Ag5SnSb (silver tin antimonide) [P4/mmm]; r2SCAN; formation energy: 0.08 eV atom⁻¹
CH6F6N3As [R-3m]; rVV10; formation energy: -1.20 eV atom⁻¹
Pb4CdS3Se2 [R3m]; r2SCAN; formation energy: -0.67 eV atom⁻¹
CsInCdCl6 (cesium indium cadmium chloride) [P312]; HSE06; computed lowest direct bandgap: 5.076 eV
LuCr4Cu3O12 (lutetium chromium copper oxide) [Im-3]; r2SCAN (remark: doubtful); D(E) averaged from about 0.4 eV below to about 0.4 eV above E_F: 0.362 states/eV per atom; spin polarization near the Fermi level: 60.15 %; maximum site-projected spin moment: 1.972 μ_B
GaOBr [Pmmn]; r²SCAN+D3(BJ); electron effective mass: 0.29 m0
Sr-Au-Ga compound SrAu2Ga2 [Fddd]; LDA (remark: doubtful: it includes the strain energy of another functional's geometry); formation energy: -0.53 eV atom⁻¹
Ni4AgSe8 (nickel silver selenide) [F-43m], +1.6% axial strain in the [111] direction; HSE06; D(E) averaged from about 0.4 eV below to about 0.4 eV above E_F: 0.416 states/eV per atom; strain energy: 1.207 meV per atom; σ_uniaxial (tensile > 0): 1.210 GPa
C4MnNS5 [C2/c], at 4 GPa; rVV10; hole effective mass m_h* harmonically averaged over directions: 0.977 m0
Sc-Ga compound Sc3Ga [Pm-3m]; LDA; volume: 19.3 Å³ per atom
La2SnBr2 [R-3m]; optPBE-vdW; formation energy: -1.64 eV atom⁻¹
ZnIn2SnAs4 (zinc indium tin arsenide) [I-42m]; PET-OMat-S (machine-learned potential); bulk modulus B_0: 50 GPa
Nb3WAl2C2 (niobium tungsten aluminum carbide) [P3m1]; PBEsol; formation energy: -0.46 eV atom⁻¹
ZnTe (zinc telluride) [Pnma], P = 2 GPa; PBE0; computed bandgap: 2.46 eV [experiment: ZnTe (F-43m) at ambient pressure: band gap = 2.3 eV (300 K)]
Ga2Al2As3Sb [P3m1]; HSE06; elastic constant C13: 29.91 GPa; elastic constant C33: 148.5 GPa; elastic constant C44: 33.80 GPa; ν_VRH: 0.247; Vickers hardness predicted by an empirical model: 6.245 GPa; aggregate compressional wave velocity V_P: 5.174 km/s
Y2CBrCl [Cm], Cm-ordered; vdW-DF2 (remark: doubtful: it includes the strain energy of another functional's geometry); formation energy: -1.69 eV atom⁻¹
CdHg2Zn2Se5 (cadmium mercury zinc selenide) [R3m]; vdW-DF2; formation energy: -0.40 eV atom⁻¹
PdAu3Sb6 (palladium gold antimonide) [P3m1]; MACE-MPA-0 (machine-learned potential); formation energy: -0.08 eV atom⁻¹
Tl2SnBr6 [Fm-3m]; PBEsol (remark: doubtful); hole effective mass m_h* harmonically averaged over directions: 1.034 m0
InAl2N2As [P3m1], on the lattice of GaAl2N2As; r2SCAN; extinction coefficient k at 589 nm: 2.136; index of refraction at 193 nm: 1.704; extinction coefficient k at 193 nm: 1.582
Cs2AlGaC4O12 [P-1], +2% axial strain in the [100] direction; mBJ; median ħω of optical transitions: 15.41 eV
beta-HgS [F-43m]; HSE06; computed bandgap: 0.00 eV [experiment: HgS (F-43m): optical gap = 0.54 eV (film, absorption edge from transmission and reflection)]
Fe4Al3Ge (iron aluminum germanide) [P4/mmm]; PBEsol; lattice parameter along the a axis: 2.846 Å; unit-cell edge length c: 11.33 Å; mass density: 6.822 g/cm³; mean NN distance: 2.447 Å
Ag4InSn2Sb (silver indium tin antimonide) [Pmm2]; PBEsol; volume: 21.2 Å³ per atom
Ti3GaC (titanium gallium carbide) [Pm-3m]; SevenNet-l3i5 (machine-learned potential); aggregate compressional wave velocity V_P: 7.079 km/s; shear sound speed (polycrystalline): 3.515 km/s; θ_D^el: 481.5 K
InGa6N4As3 [R3m], -0.5% biaxial strain in the (0001) plane; HSE06; volume: 16.4 Å³ per atom
Pd2AlSi (palladium aluminum silicide) [P21/c]; HISS+SOC; D(E) averaged from about 0.4 eV below to about 0.4 eV above E_F: 0.178 states/eV per atom
Fe2WCSn [P4/mmm], (001) plane strained biaxially by -1%; PBEsol; out-of-plane strain normal to (001): 0.379 %
Co-Ni-Cu compound Co2NiCu [P21/m]; HSE12s (remark: doubtful: the run may have ended in a false, metastable or unconverged electronic or spin state); D(E) averaged from about 0.2 eV below to about 0.2 eV above E_F: 0.243 states/eV per atom; spin polarization near the Fermi level: -19.11 %; maximum site-projected spin moment: 2.365 μ_B
LaAgSbF [P4/nmm], -2% axial strain in the [001] direction; HSE06; computed lowest direct bandgap: 0.280 eV
CCl2F2 [Fdd2]; B1WC; computed lowest direct bandgap: 7.487 eV
anatase TiO2 [I41/amd]; Buckingham (force field); volume: 11.3 Å³ per atom [experiment: volume = 11.17 Å³/atom (diffraction)]